Calculated properties

rubidium barium oxide Rb2Ba2O (space group P63/mmc, hexagonal) by r²SCAN -> theoretical band-gap energy 0.00 eV
S1 Se1 Sn5 Te3 (space group R3m, rhombohedral) by HSE06 (remark: without spin-orbit coupling) -> theoretical band-gap energy 0.12 eV
Ag2VO2(AsO4) (space group P-1) by r2SCAN+rVV10 -> theoretical band-gap energy 1.69 eV
CaY4ReIr2AlH24 (space group R3m) by HSE06 -> theoretical band-gap energy 2.91 eV
Ag2 Al1 Be6 Ga1 O10 (space group P-3m1, trigonal) by HSE06 -> theoretical band-gap energy 3.45 eV
magnesium beryllium sulfide MgBe2S3 (space group P3m1, trigonal) by HSE06 -> theoretical band-gap energy 3.87 eV
Al3 B1 S6 (space group P63, hexagonal) by HSEsol -> theoretical band-gap energy 3.78 eV
intermetallic ScZrTc4 (space group P-3m1, trigonal) by r²SCAN -> theoretical band-gap energy 0.00 eV
Ag2 Be1 O4 Si1 (space group Pc, monoclinic) by HSE06 -> theoretical band-gap energy 2.59 eV
lithium tantalum oxide Li5Ta3O10 (space group P-1, triclinic) by HSE06 -> theoretical band-gap energy 5.50 eV
CaAgBiTe3 (space group R3m) by r2SCAN+rVV10 -> theoretical band-gap energy 0.78 eV
rutile ZnF2 by HSE06 -> theoretical band-gap energy 6.15 eV [experiment: band gap 7.0 eV]
Ac1 Br2 F1 (space group R3m, rhombohedral) by vdW-DF-cx -> theoretical band-gap energy 4.20 eV
Ga1 Ge1 Se1 (space group R-3m, rhombohedral) by HSE06 -> theoretical band-gap energy 1.04 eV
NaTlGa2Te4 (space group P4/mcc) by r²SCAN -> theoretical band-gap energy 1.04 eV
chalcopyrite MnGeP2 by HSE06 -> theoretical band-gap energy 1.83 eV
copper gold oxide CuAuO3 (space group Cc, monoclinic) by r²SCAN -> theoretical band-gap energy 0.64 eV
SiC (space group P42/mnm) by r²SCAN -> theoretical band-gap energy 2.44 eV [experiment: SiC (4H, P63mc): band gap 3.23 eV (approximate)]
Cs5SnAs2P (space group Pnma) by HSE06 -> theoretical band-gap energy 1.42 eV
Ge4Te3Se (space group R3m) by HSE06 -> theoretical band-gap energy 0.48 eV
ordered Hf0.5Zr0.5O2 (space group P-4m2, tetragonal) by HSE06 -> theoretical band-gap energy 5.96 eV
copper protactinium selenide Cu3PaSe4 (space group P-43m, cubic) by HSE06 -> theoretical band-gap energy 1.36 eV
ordered W0.5Mo0.5S2 (space group P-6m2, hexagonal) by vdW-DF-cx -> theoretical band-gap energy 0.88 eV [experiment: W0.5Mo0.5S2 (alloy, P63/mmc): band gap 1.4 eV (photoluminescence at ambient conditions)]
MoO3 (space group R3) by HSE06 -> theoretical band-gap energy 3.94 eV [experiment: MoO3 (orthorhombic alpha-MoO3, Pnma): band gap 3.2 eV]